We ran B3PW91 on SnSi5 (space group Imm2) and found that its computed band-gap energy is 1.34 eV.
When ordered Sr0.75Ca0.25Se2 (space group P2) is calculated with r2SCAN meta-GGA, the computed band-gap energy is 0.81 eV.
When TlSe-type In0.5Ga0.5Te is calculated with LAK, the computed band-gap energy is 0.20 eV.
We ran HSE06 hybrid DFT on Zr3Mg (space group Pmmm) and found that its computed band-gap energy is 0.00 eV.
We ran r2SCAN meta-GGA on Si5C2Ge2Sn (space group R3m) and found that its computed band-gap energy is 0.00 eV.
We ran HSE06 hybrid DFT on Cd2Hg2ZnS5 (space group R3m) (+0.75% biaxial strain in the (0001) plane) and found that its computed band-gap energy is 1.16 eV.
When SrGa2O4 (space group P21/m) is calculated with HSE06 hybrid DFT, the computed band-gap energy is 5.04 eV. Measurements on SrGa2O4 (phase not stated) find an optical gap of 4.7 eV (optical absorption).
We ran TM on InGaAl2P4 (space group P-42m) (uniaxially strained by +0.8% along [001]) and found that its computed band-gap energy is 1.59 eV.
When IrCoCu2Al4 (space group Cmm2) is calculated with r2SCAN meta-GGA, the computed band-gap energy is 0.00 eV.
We ran rVV10 on InSe (space group C2/m) (remark: doubtful: it relaxed to a cell whose proportions differ from the given one's by over 8%) and found that its computed band-gap energy is 0.60 eV. In the lab, InSe (γ, R3m) shows a band gap of 1.25 eV (single crystal, 298 K, PL peak energy, exfoliated multilayer flake about 20 nm thick, photoluminescence).
We ran HSE06 hybrid DFT on CaF2 (space group Pnma) and found that its computed band-gap energy is 10.02 eV. In experiments on CaF2 (Fm-3m), the band gap is 12.0 eV (298 K).
When Li2CuBi (space group Cmcm) is calculated with r2SCAN meta-GGA, the computed band-gap energy is 0.00 eV.
We ran DD-r²SCANH on Sr2CdSb2 (space group Cmc2_1) and found that its computed band-gap energy is 1.45 eV.
When HgSc4As4Se (space group R3m) (uniaxially strained by +3% along [11-20]) is calculated with DFT (PBEsol), the computed band-gap energy is 1.25 eV.
When CoNiGe2Si2 (space group R-3m) is calculated with r²SCAN+rVV10, the computed band-gap energy is 0.00 eV.
We ran HSE06 hybrid DFT on AgInSeTe (space group R3m) (remark: doubtful) and found that its computed band-gap energy is 0.27 eV.
We ran r²SCAN-L on ordered ScSe0.5Te0.5 (space group P6_3/mmc) and found that its computed band-gap energy is 0.00 eV.
When Ca4AsSbO (space group I4mm) (+0.8% biaxial strain in the (100) plane) is calculated with HSE06 hybrid DFT, the computed band-gap energy is 1.80 eV.
We ran v2-sregTM on AlAsO4 (space group Cmcm) (lattice fixed to that of AlPO4) and found that its computed band-gap energy is 3.76 eV.
We ran RS-DDH on MgZn4S3Te2 (space group Imm2) (uniaxially strained by -1% along [100]) and found that its computed band-gap energy is 2.04 eV.
When GeO2 (space group I4/m) is calculated with DD-r²SCANH, the computed band-gap energy is 6.67 eV. In experiments on GeO2 (rutile, P42/mnm), the optical gap is 5.35 eV (direct-allowed transition).
When Os2AlInO8 (space group P-1) is calculated with HSEsol (remark: doubtful), the computed band-gap energy is 0.79 eV.
We ran HISS+SOC on Ti2Cd (space group I4/mmm) and found that its computed band-gap energy is 0.00 eV.
We ran r²SCAN+SOC on trigonal BaSi2 (space group P-3m1) (uniaxially strained by -0.8% along [11-20]) and found that its computed band-gap energy is 0.00 eV. As measured, unstrained BaSi2 (Pnma) has a band gap of 1.24 eV (diffuse reflectance).
When Mg3Zn3SnO8 (space group C2/m) (lattice fixed to that of Mg3Zn3GeO8) is calculated with HSE06 hybrid DFT, the computed band-gap energy is 3.84 eV.
We ran DFT (PBEsol) on elpasolite Cs2KGaF6 (lattice fixed to that of Rb2KGaF6) and found that its computed band-gap energy is 6.63 eV.
When KNa2Au3SbP (space group R3m) ((0001) biaxial strain, ε = +0.8%) is calculated with HSE06 hybrid DFT, the computed band-gap energy is 0.85 eV.
We ran HSE06 hybrid DFT on Sc2Ru4ZnGa (space group P4/mmm) and found that its computed band-gap energy is 0.00 eV.
When KBa2SbO5 (space group Immm) (lattice fixed to that of KBa2BiO5) is calculated with GW (G0W0 from HSE06), the computed band-gap energy is 4.39 eV.
When Ga2Al4AsSb5 (space group P3m1) is calculated with Hartree-Fock, the computed band-gap energy is 6.03 eV.
When Ir4Ni (space group R-3m) ((0001) biaxial strain, ε = -3%) is calculated with WC, the computed band-gap energy is 0.00 eV.
When Cd2Zn3Te5 (space group I-4m2) is calculated with B3PW91, the computed band-gap energy is 2.08 eV. Experiment gives Cd0.4Zn0.6Te (alloy, zincblende, F-43m) an optical gap of 1.7 eV (film, direct, thermally evaporated, annealed at 400 C in Ar, UV-VIS-NIR spectroscopy).